crystal & space group & case & measured & method & remark & highest phonon wavenumber at q = 0 (without LO–TO splitting) [cm-1] \\
\hline
AlTi2N & No. 194 & uniaxially strained by +2% along [1-100] & - & MACE-MPA-0 (machine-learned potential) & without LO-TO splitting & 510 \\
C6N6O3 & P63/m & - & - & HSE06+D3(BJ) & without LO-TO splitting & 2332 \\
Ag3VS2Se2 & Cmm2 & - & - & r2SCAN & without LO-TO splitting & 399 \\
In3Al3NP5 & P3m1 & +1.5% uniaxial strain along [1-100] & - & GFN1-xTB (tight binding) & without LO-TO splitting & 435 \\
AgCoZr4 & No. 123 & - & - & HSE06 & without LO-TO splitting & 226 \\
Y2RhCdAl4 & Amm2 & - & - & PBEsol & without LO-TO splitting & 386 \\
IrCuK2H6 & No. 164 & - & - & PBEsol+SOC & without LO-TO splitting & 1942 \\
Sn6O & No. 162 & - & - & r2SCAN & without LO-TO splitting & 128 \\
ZnAgZr2 & No. 123 & - & - & HSE06 & without LO-TO splitting & 180 \\
HgCdTe2 & No. 115 & pressure: 8 GPa & - & r2SCAN & without LO-TO splitting & 187 \\
WPd3Cu2 & P4/mmm & - & - & PET-OMAD-S (machine-learned potential) & without LO-TO splitting & 234 \\
Si2CN4 & No. 41 & +1% (001) biaxial strain & - & r2SCAN & without LO-TO splitting & 2301 \\
NiPd2Ta & No. 123 & -3.6% (001) biaxial strain & - & vdW-DF2 & without LO-TO splitting & 226 \\
HP1-SiS2 & No. 14 & pressure: 4 GPa & SiS2 (bulk chain structure of edge-sharing tetrahedra, Ibam) at ambient pressure: highest zone-centre phonon 630 cm⁻¹ (Raman) & r2SCAN+D3(BJ) & without LO-TO splitting & 617 \\
PbSnGe2Si8 & No. 1 & -1.2% (010) biaxial strain & - & PET-OMat-S (machine-learned potential) & without LO-TO splitting & 496 \\
quartz (SiO2) & No. 154 & +1% (0001) biaxial strain & unstrained SiO2 (P3221): highest zone-centre phonon 1157 cm⁻¹ (1.5 K, infrared reflectivity fit) & PBEsol & without LO-TO splitting & 1137 \\
Al3In2N5 & No. 119 & - & - & HSE06 & without LO-TO splitting & 776 \\
Er2LaNC2 & No. 164 & - & - & MACE-MPA-0 (machine-learned potential) & without LO-TO splitting & 412 \\
AlGa2P2As & No. 44 & +3% biaxial strain in (010), no Poisson relaxation & - & PBEsol & without LO-TO splitting & 400 \\
RhPt3 & No. 221 & pressure: 6 GPa & - & r2SCAN & without LO-TO splitting & 215 \\
Al2GaInN4 & No. 111 & +2.4% (110) biaxial strain & - & r2SCAN & without LO-TO splitting & 666 \\
3R-WS2 & R3m & -1.2% uniaxial strain along [1-100] & WS2 (P63/mmc): highest zone-centre phonon 438 cm⁻¹ (at 300 K, by infrared reflectance, on a pressed pellet) & r2SCAN+D3(BJ) & without LO-TO splitting & 441 \\
GaAl2P2As & I-4m2 & - & - & PBEsol & without LO-TO splitting & 437 \\
Sc2Se3 & No. 164 & - & - & rev-vdW-DF2 & without LO-TO splitting & 289 \\